We ran MACE-MPA-0 (machine-learned potential) on Fe3CoPdNi in P4mm and found that its mean atomic volume is 12.5 Å^3/atom.
We ran DFT (PBEsol) on PtCo3Si4 in Amm2 (+0.5% biaxial strain in the (010) plane) and found that its density of states within about 0.2 eV of the Fermi energy is 0.598 states/eV per atom, its spin polarization P close to the Fermi level is -25.86 %, its largest atomic spin magnetic moment is 0.428 μ_B, its strain energy E_s is 0.400 meV per atom and its mean in-plane stress (negative in compression) is 1.309 GPa.
We ran DFT (PBEsol) on MgLiSn in No. 216 (uniaxial strain ∥ [111]: +2%) and found that its computed band gap is 0.00 eV.
When SiC in Amm2 (+3% biaxial strain in the (001) plane) is calculated with non-SCC DFTB (tight binding), the strain energy E_s is 23.34 meV per atom and the mean in-plane stress (negative in compression) is 10.30 GPa.
When Pd5Ge2 in No. 166 (at the lattice parameters of Cu5Ge2) is calculated with DFT (PBEsol), the density of states within about 0.2 eV of the Fermi energy is 0.242 states/eV per atom.
When MoCoSi in No. 216 is calculated with DFT-LDA, the E_form is -0.27 eV/atom.
We ran CHGNet 0.3.0+D3(BJ) (machine-learned potential) on AlNbO4 in No. 115 (P = 20 GPa) and found that its mean atomic volume is 9.1 Å^3/atom.
We ran DFT-LDA on a two-dimensional crystal of H4MgCdO4 (biaxial in-plane strain ε = +1%) and found that its E_vac − E_CBM is 1.89 eV.
When Zr3Si3N8 in No. 146 is calculated with PET-OMAD-S (machine-learned potential), the mean atomic volume is 11.6 Å^3/atom.
We ran PET-MAD-S 1.6+D3(BJ) (machine-learned potential) on Mg2GeSiN4 in No. 7 and found that its mean atomic volume is 11.1 Å^3/atom.
We ran DFT (PBEsol) on a two-dimensional crystal of WMoS3Se (+0.8% in-plane uniaxial strain perpendicular to the shortest lattice vector) and found that its conduction-band effective mass is 0.42 m_0.
We ran rigid-ion Morse (force field) on BaSrTi2O6 in Amm2 (remark: doubtful) and found that its mean atomic volume is 12.4 Å^3/atom.
We ran SevenNet-0 (machine-learned potential) on Pt2Ni2GeSi3 in No. 6 and found that its bulk modulus B_0 is 165 GPa.
We ran r2SCAN meta-GGA on TaMo5N6 in Cm and found that its density of states within about 0.4 eV of the Fermi energy is 0.500 states/eV per atom.
We ran DFT (PBEsol) on a sheet of TaS2 and found that its density of states within about 0.4 eV of the Fermi energy is 0.428 states/eV per atom and its highest zone-center phonon frequency of the computed cell is 375.8 1/cm.
We ran revTPSS on K4SnP2 in No. 166 and found that its density of states within about 0.2 eV of the Fermi energy is 0.808 states/eV per atom.
We ran MACE-MPA-0 (machine-learned potential) on Rb2ScTa2O8 in No. 123 and found that its E_form is -2.50 eV/atom.
When GeSiO4 in No. 113 is calculated with rigid-ion Morse (force field), the bulk modulus B_0 is 290 GPa.
We ran PBEsol+D3 on Mg2CdZn2O5 in R3m (R3m order with 30% unlike pairs) (remark: doubtful: it includes the strain energy of another functional's geometry) and found that its E_form is -1.89 eV/atom.
We ran PBE+D3 on alpha-GaN (-1.5% equibiaxial strain in (11-20)) and found that its computed direct band gap is 1.904 eV. When unstrained GaN (hexagonal, P63mc) is measured, the band gap is 3.5 eV (0 K).
When ZnSiS3 in No. 161 is calculated with PBE+D3 (remark: doubtful: it includes the strain energy of another functional's geometry), the E_form is -0.59 eV/atom.
When LiMn3Fe2O8 in No. 160 is calculated with DFT (PBEsol), the unit-cell parameter a is 5.724 angstrom, the unit-cell parameter c is 13.96 angstrom, the calculated density is 5.172 g/cm^3, the mean nearest-neighbour distance is 1.908 angstrom, the distance from oxygen to the closest atom in its first coordination shell is 1.899 angstrom and the distance from oxygen to the furthest atom in its first coordination sphere is 1.954 angstrom.
When beta-Ga2O3 (uniaxial strain ∥ [010]: +2%) is calculated with GFN1-xTB (tight binding), the mean atomic volume is 11.3 Å^3/atom. Experiment gives unstrained Ga2O3 (C2/m) a volume of 10.44 Å³/atom (273 K, diffraction).
When In2SSe2 in No. 164 (-2% equibiaxial strain in (0001)) is calculated with DFT-LDA, the computed band gap is 0.00 eV.